Hf2 Si4 Ta1 Ti1 (Pmmm, orthorhombic); DFT (r2SCAN); cell length a: 3.721 Å; unit cell dimension b: 4.623 Å; lattice constant c: 7.537 Å; ρ_calc: 8.941 g/cm^3; mean nearest-neighbor separation: 2.622 Å; shortest Hf–X distance (X in the first shell): 2.689 Å
Cu2 Hg1 S2 Se1 Si1 Te1 (P1, triclinic), -1.5% biaxial strain in the (001) plane; hybrid DFT (HSE06); cell length a: 5.632 Å; unit cell dimension b: 5.640 Å; lattice constant c: 6.768 Å; ρ_calc: 5.891 g/cm^3; mean nearest-neighbor separation: 2.306 Å; shortest Te–X distance (X in the first shell): 2.501 Å
Cu1 Pd5 (Cmmm, orthorhombic), +1.5% biaxial strain in the (001) plane; DFT (r2SCAN); cell length a: 3.924 Å; unit cell dimension b: 11.81 Å; lattice constant c: 3.769 Å; ρ_calc: 11.32 g/cm^3; mean nearest-neighbor separation: 2.697 Å; shortest Cu–X distance (X in the first shell): 2.701 Å
Pt1 Se3 Ta1 Te1 (Cm, monoclinic), +1% biaxial strain in the (100) plane; r2SCAN+D3(BJ); cell length a: 13.90 Å; unit cell dimension b: 3.678 Å; lattice constant c: 6.218 Å; ρ_calc: 8.620 g/cm^3; mean nearest-neighbor separation: 2.546 Å; shortest Ta–X distance (X in the first shell): 2.447 Å
C1 Sb1 V2 (P6_3/mmc, hexagonal); DFT (r2SCAN); cell length a: 3.177 Å; lattice constant c: 12.40 Å; ρ_calc: 7.220 g/cm^3; mean nearest-neighbor separation: 2.255 Å; shortest V–X distance (X in the first shell): 2.065 Å; longest V bond length in the first coordination shell: 2.065 Å
YTaBi2O8 (Cmmm); DFT (r2SCAN); cell length a: 7.060 Å; unit cell dimension b: 7.094 Å; lattice constant c: 6.825 Å; ρ_calc: 7.926 g/cm^3; mean nearest-neighbor separation: 2.080 Å
As1 I2 (P-1, triclinic); rev-vdW-DF2 (remark: doubtful); cell length a: 4.427 Å
1T''-VTe2 (C2/m, monoclinic); r2SCAN+D3(BJ); cell length a: 14.30 Å; unit cell dimension b: 3.580 Å; lattice constant c: 9.128 Å; ρ_calc: 6.981 g/cm^3; mean nearest-neighbor separation: 2.617 Å; β (conventional cell): 110.8 deg
C8H12S4 (P-1, triclinic); HSE06+D3; cell length a: 6.636 Å; unit cell dimension b: 6.774 Å; lattice constant c: 6.952 Å; ρ_calc: 1.433 g/cm^3; mean nearest-neighbor separation: 1.247 Å; shortest S–X distance (X in the first shell): 1.353 Å
TiMn2Se6 (P-3m1), at 2 GPa; r2SCAN+rVV10; cell length a: 3.534 Å; lattice constant c: 16.92 Å; ρ_calc: 5.729 g/cm^3; mean nearest-neighbor separation: 2.494 Å; shortest Ti–X distance (X in the first shell): 2.543 Å; longest Ti bond length in the first coordination shell: 2.543 Å
Co1 Rh3 Sc2 Sn2 (Fmmm, orthorhombic); DFT (r2SCAN); cell length a: 6.994 Å; unit cell dimension b: 8.512 Å; lattice constant c: 8.654 Å; ρ_calc: 8.960 g/cm^3; mean nearest-neighbor separation: 2.754 Å; shortest Rh–X distance (X in the first shell): 2.754 Å
F14 In2 Sb1 Sc3 (Imm2, orthorhombic), at 20 GPa; DFT (r2SCAN); cell length a: 6.342 Å; unit cell dimension b: 7.875 Å; lattice constant c: 10.17 Å; ρ_calc: 4.919 g/cm^3; mean nearest-neighbor separation: 2.064 Å; shortest F–X distance (X in the first shell): 1.931 Å
Bi2 O1 Sr5 Te1 (P4/mmm, tetragonal), at 3 GPa; DFT (r2SCAN); cell length a: 4.876 Å; lattice constant c: 11.87 Å; ρ_calc: 5.882 g/cm^3; mean nearest-neighbor separation: 2.935 Å; shortest Te–X distance (X in the first shell): 3.138 Å; longest Te bond length in the first coordination shell: 3.448 Å
Ba3 Ni2 O6 (I4/mmm, tetragonal); DFT (r2SCAN); cell length a: 3.902 Å; lattice constant c: 21.58 Å; ρ_calc: 6.321 g/cm^3; mean nearest-neighbor separation: 2.158 Å; shortest Ba–X distance (X in the first shell): 2.724 Å; longest Ba bond length in the first coordination shell: 2.802 Å
Fe9 Pd1 Pt2 (P4/mmm, tetragonal), -1.5% uniaxial strain along [001]; DFT (PBEsol); cell length a: 3.701 Å; lattice constant c: 10.86 Å; ρ_calc: 11.16 g/cm^3; mean nearest-neighbor separation: 2.584 Å; shortest Fe–X distance (X in the first shell): 2.582 Å; longest Fe bond length in the first coordination shell: 2.617 Å
Fe2 Mn3 Ni2 (Imm2, orthorhombic), at 5 GPa; DFT (PBEsol) (remark: doubtful); cell length a: 2.429 Å; unit cell dimension b: 3.464 Å; lattice constant c: 17.12 Å; ρ_calc: 9.080 g/cm^3; mean nearest-neighbor separation: 2.408 Å; shortest Ni–X distance (X in the first shell): 2.398 Å
AgCu2SbSe4 (I-42m); DFT (r2SCAN); cell length a: 5.849 Å; lattice constant c: 11.30 Å; ρ_calc: 5.780 g/cm^3; mean nearest-neighbor separation: 2.459 Å
S4 Sc3 (C2/m, monoclinic), -1.5% biaxial strain in the (010) plane; DFT (r2SCAN); cell length a: 12.04 Å; unit cell dimension b: 3.711 Å; lattice constant c: 6.312 Å; ρ_calc: 3.159 g/cm^3; mean nearest-neighbor separation: 2.540 Å; shortest Sc–X distance (X in the first shell): 2.515 Å
Cu4InGaAl2S8 (Amm2), +1% uniaxial strain along [100]; DFT (r2SCAN); cell length a: 7.613 Å; unit cell dimension b: 7.531 Å; lattice constant c: 10.67 Å; ρ_calc: 4.068 g/cm^3; mean nearest-neighbor separation: 2.292 Å; shortest In–X distance (X in the first shell): 2.468 Å
Mn1 S6 Y2 Zr1 (R3, rhombohedral), spins parallel; DFT (PBEsol); cell length a: 6.585 Å; lattice constant c: 17.55 Å; ρ_calc: 3.904 g/cm^3; mean nearest-neighbor separation: 2.530 Å
Cd6 S5 Se1 (R3m, rhombohedral), at 1 GPa; DFT (r2SCAN); cell length a: 4.169 Å; lattice constant c: 61.23 Å; ρ_calc: 4.939 g/cm^3; mean nearest-neighbor separation: 2.543 Å; shortest Se–X distance (X in the first shell): 2.608 Å; longest Se bond length in the first coordination shell: 2.640 Å
Pt1 Se8 Sn1 Ti2 (P2/m, monoclinic); r2SCAN+D3(BJ); cell length a: 6.376 Å; unit cell dimension b: 3.667 Å; lattice constant c: 11.82 Å; ρ_calc: 6.256 g/cm^3; mean nearest-neighbor separation: 2.563 Å; β (conventional cell): 90.90 deg
C14H12Cl6Si2 (P-1); HSE06+D3; cell length a: 6.440 Å; unit cell dimension b: 8.660 Å; lattice constant c: 9.493 Å; ρ_calc: 1.607 g/cm^3; mean nearest-neighbor separation: 1.318 Å; shortest H–X distance (X in the first shell): 1.082 Å
Cd1 Mn1 Pd1 Ti1 (Pmmm, orthorhombic), +0.75% biaxial strain in the (010) plane; DFT (PBEsol) (remark: doubtful); cell length a: 3.583 Å; unit cell dimension b: 3.989 Å; lattice constant c: 4.268 Å; ρ_calc: 8.757 g/cm^3; mean nearest-neighbor separation: 2.681 Å; shortest Ti–X distance (X in the first shell): 2.681 Å
fcc Xe (Fm-3m); r2SCAN+D3(BJ); cell length a: 6.259 Å; ρ_calc: 3.557 g/cm^3; mean nearest-neighbor separation: 4.426 Å [lab value: a = 6.2 Å (fcc, 88 K), density = 3.78 g/cm³ (fcc)]
S2 Se2 Sn1 Ti1 (C2/m, monoclinic); r2SCAN+rVV10; cell length a: 13.56 Å; unit cell dimension b: 3.588 Å; lattice constant c: 6.375 Å; ρ_calc: 4.709 g/cm^3; mean nearest-neighbor separation: 2.514 Å; β (conventional cell): 117.9 deg
As2 Mn1 O6 (P-31m, trigonal), spins parallel; DFT (PBEsol); cell length a: 4.838 Å; lattice constant c: 4.651 Å; ρ_calc: 5.299 g/cm^3; mean nearest-neighbor separation: 1.891 Å [lab value: As2 Mn1 O6 (P-31m): a = 4.796, c = 4.692 Å (neutron powder diffraction)]
Cd2 Mg1 Te7 Zn4 (R3m, rhombohedral), at 4 GPa; hybrid DFT (HSE06); cell length a: 4.333 Å; lattice constant c: 75.00 Å; ρ_calc: 5.735 g/cm^3; mean nearest-neighbor separation: 2.630 Å; shortest Te–X distance (X in the first shell): 2.595 Å; longest Te bond length in the first coordination shell: 2.754 Å
gamma-MgH2 (Pbcn), +0.8% uniaxial strain along [010]; hybrid DFT (HSE06); cell length a: 4.458 Å; unit cell dimension b: 5.440 Å; lattice constant c: 4.889 Å; ρ_calc: 1.474 g/cm^3; mean nearest-neighbor separation: 1.907 Å; shortest H–X distance (X in the first shell): 1.907 Å [lab value: MgH2 (Pbcn): a = 4.521, b = 5.438, c = 4.934 Å (295 K, powder diffraction, on the paper's own axes); unstrained MgH2 (tetragonal, P42/mnm): density = 1.45 g/cm³ (298 K)]
Co7 W1 (Fm-3m, cubic); DFT (PBEsol); cell length a: 7.033 Å; ρ_calc: 11.39 g/cm^3; mean nearest-neighbor separation: 2.487 Å
Cu1 O6 V2 (P-1, triclinic); hybrid DFT (HSE06); cell length a: 3.596 Å; unit cell dimension b: 5.068 Å; lattice constant c: 6.794 Å; ρ_calc: 3.668 g/cm^3; mean nearest-neighbor separation: 1.718 Å; shortest V–X distance (X in the first shell): 1.629 Å [lab value: a = 3.543 Å (diffraction, on the paper's own axes)]
AlB4NP4 (R3m); DFT (r2SCAN) (remark: doubtful: the k-mesh, or the interpolation on it, may be too coarse); cell length a: 3.197 Å; lattice constant c: 40.63 Å